Within BLYP, rhombohedral ordered Sn0.5Ge1.5C5 (space group R3m) is found to have a calculated band gap of 0.00 eV.
trigonal ordered ZrSnS2.5Se1.5 (space group P3m1) (at 2 GPa) was studied in r2SCAN+D3(BJ), where its volume equals 22.6 Å³ per atom.
Within r²SCAN, monoclinic Ba2AgB2Se6 (space group C2/m) is found to have a mean distance from the Se site to its first shell of neighbours of 1.950 Å.
Within HSE, trigonal Pb3Zn5S6Te2 (space group P3m1) (on the lattice of Cd3Zn5S6Te2) is found to have a calculated smallest direct gap of 1.532 eV and a hole mass (harmonic mean over directions) of 1.375 m_e.
cubic HgSe2 (space group Fm-3m) (on the lattice of ZnSe2) was studied in WC, where its density of states within about 0.2 eV of the Fermi level equals 0.669 states/eV per atom and its mean Fermi velocity equals 7.269 10⁵ m/s.
cubic Rb2CoF6 (space group Fm-3m) (-3.6% uniaxial strain along [001]) was studied in r2SCAN+rVV10, where its largest spin moment on one atom equals 3.462 μB, its energy relative to the unstrained cell equals 1.467 meV/atom and its uniaxial stress, positive in tension equals -0.773 GPa.
rhombohedral Zr4Ru2NiGa (space group R-3m) was studied in r²SCAN, where its volume equals 17.5 Å³ per atom.
Within GGA-PBEsol, orthorhombic Hg5SnSe4Te2 (space group Pmm2) is found to have a density of states within about 0.4 eV of the Fermi level of 0.476 states/eV per atom.
Within r2SCAN+D3(BJ), TaW3S5Te3 (space group P3m1) is found to have a formation energy of -0.66 eV per atom.
cubic CaLaAuGa (space group F-43m) was studied in GGA-PBEsol, where its lowest optical phonon at the zone centre (negative if imaginary) equals 62.91 cm⁻¹.
Within GGA-PBEsol, triclinic RbSO4F (space group P-1) is found to have a formation energy of -1.41 eV per atom.
tetragonal VMoF6 (space group I4/mmm) was studied in GGA-PBEsol (remark: doubtful), where its density of states within about 0.4 eV of the Fermi level equals 0.443 states/eV per atom.
LiCN (space group Pmmn) was studied in LDA, where its volume equals 10.6 Å³ per atom. In experiments on LiCN (Pnma), the volume is 17.69 Å³/atom (diffraction).
Within r²SCAN, rhombohedral ordered HgS0.5Se0.5 (space group R3m) (R3m order with 12% unlike pairs) is found to have a calculated band gap of 0.00 eV.
orthorhombic AgZn2GaS4 (space group Ama2) was studied in MACE-MPA-0 (machine-learned potential), where its shear modulus (Hill average) equals 21.20 GPa, its Young's modulus (Hill average) equals 57.08 GPa, its highest zone-centre vibration of the computed cell equals 348.4 cm⁻¹, its energy relative to the I-42m order equals 41.02 meV/atom, its Poisson's ratio (Hill average) equals 0.346 and its longitudinal speed of sound in a polycrystal equals 4.603 km/s.
Within r²SCAN, AgSbTe (space group Pnma) is found to have a density of states within about 0.4 eV of the Fermi level of 0.123 states/eV per atom, a shear modulus (Hill average) of 10.47 GPa, a Young's modulus (Hill average) of 28.86 GPa, a Poisson's ratio (Hill average) of 0.378, a longitudinal speed of sound in a polycrystal of 2.996 km/s and a transverse speed of sound in a polycrystal of 1.327 km/s.